Calculated properties

formula  symmetry  case  functional  remark  result  experiment
Sr2Zn2In2Al3Ga  C2  -  N12  -  volume 21.7 Å³/atom  -
tetragonal ScPt5Si  P4/mmm  -  DFT-PBEsol  -  lowest optical phonon at the zone centre (negative if imaginary) 83.22 cm⁻¹; resistivity from phonons at 300 K (in the basal plane) 10.03 μΩ cm; resistivity from phonons at 300 K (along c) 15.05 μΩ cm; electron-phonon coupling constant λ 0.185; electrons' mean free path at 300 K 18.25 nm  -
orthorhombic InSb  Cmcm  +3.6% biaxial strain in the (010) plane  DFT-PBEsol  without LO-TO splitting  highest zone-center phonon frequency 152 cm-1  unstrained InSb (zinc blende, F-43m): highest zone-centre phonon = 180 cm⁻¹ (Raman spectroscopy)
PbClI  P3m1  -  rVV10  -  volume 36.4 Å³/atom  -
monoclinic Ag2SiSe3  P2_1/c  -  DFT-PBEsol  without LO-TO splitting  highest zone-center phonon frequency 446 cm-1  -
rhombohedral ordered CdSnSe0.5Te1.5  R3m  on the lattice of Pb2Sn2SeTe3  DFT-PBEsol  doubtful: the cells may differ in a second way, such as a distortion that only some of them made, so their differences needn't come from the stated change  theoretical band gap 0.00 eV  -
monoclinic BaCO3  P21/m  at 4 GPa  DFT-PBEsol  doubtful: it relaxed to a cell whose proportions differ from the given one's by over 8%  static dielectric constant 7.7  BaCO3 (Pnma) at ambient pressure: static permittivity = 8.53 (powder, 291 K, dielectric measurement at 200 kHz)
tetragonal Sr2MnSnO6  I4/m  +2.4% biaxial strain in the (001) plane  DFT-HSE06  -  theoretical band gap 1.63 eV  -
trigonal ZrSn2S2Se4  P3m1  -2.4% uniaxial strain along [0001]  HSE06+D3(BJ)  -  lowest optical phonon at the zone centre (negative if imaginary) 29.38 cm⁻¹  -
PbCu2O3  Cmmm  -  DFT-HSE06  -  density of states within about 0.2 eV of the Fermi level 0.236 states/eV per atom; shear modulus (Hill average) 40.18 GPa; Young's modulus (Hill average) 107.0 GPa; Poisson's ratio (Hill average) 0.332; longitudinal speed of sound in a polycrystal 4.553 km/s; transverse speed of sound in a polycrystal 2.285 km/s  -
tetragonal Ag2ZnPbTe4  I-42m  at 1 GPa  DFT-PBEsol  -  lowest optical phonon at the zone centre (negative if imaginary) 29.18 cm⁻¹  -
Sr2Ag  Pnnm  at 2 GPa  r2SCAN+SOC  -  density of states within about 0.2 eV of the Fermi level 0.688 states/eV per atom  -
rhombohedral CsK2BiF6  R3  at 6 GPa  DFT-r2SCAN  -  static dielectric constant 5.6  -
tetragonal LiBSe2  I-42d  at 1.5 GPa  DFT-r2SCAN  -  lattice constant a 5.644 Å; lattice constant c 8.713 Å; density 4.205 g/cm³; mean distance to the nearest neighbour 2.179 Å; shortest distance from Li to its first shell of neighbours 2.516 Å; longest distance from Li to its first shell of neighbours 2.516 Å  -
HfZr2Ru3  P4/mmm  -3% uniaxial strain along [001]  DFT-r2SCAN  -  lattice constant a 3.271 Å; lattice constant c 9.460 Å; density 10.90 g/cm³; mean distance to the nearest neighbour 2.796 Å; shortest distance from Hf to its first shell of neighbours 2.790 Å; longest distance from Hf to its first shell of neighbours 2.790 Å  -
tetragonal ScW  P4/nmm  on the lattice of TiW  HSE12s  -  theoretical band gap 0.00 eV  -
rhombohedral AcTlSe2  R-3m  -  DFT-PBEsol  -  elastic Debye temperature 165.3 K  -
cubic Zn4Te3O  P-43m  -  rVV10  without LO-TO splitting  highest zone-center phonon frequency 310 cm-1  -
orthorhombic MgSe2  Pnnm  -  DFT-PBEsol  -  volume 22.8 Å³/atom  -
trigonal TiPtS2Se2  P3m1  -  MS2  -  theoretical smallest direct gap 0.444 eV  -
tetragonal Cd3IrAu2  P4/mmm  -  PET-OMAD-S (machine-learned potential)  -  bulk modulus 126 GPa  -
monoclinic Sb2S5  C2/c  -  DFT-PBEsol  without LO-TO splitting  highest zone-center phonon frequency 338 cm-1  -
MnIr  Cmmm  -  DFT-PBEsol  not the ground state  density 16.49 g/cm³; mean distance to the nearest neighbour 2.417 Å; lattice constant a 5.677 Å; lattice constant b 6.574 Å; lattice constant c 2.668 Å; mean distance from the Mn site to its 11 nearest neighbours 2.566 Å  -
Ba3Hf2SnO9  P-3m1  -  LDA+U  doubtful  hole mass (harmonic mean over directions) 1.167 m_e  -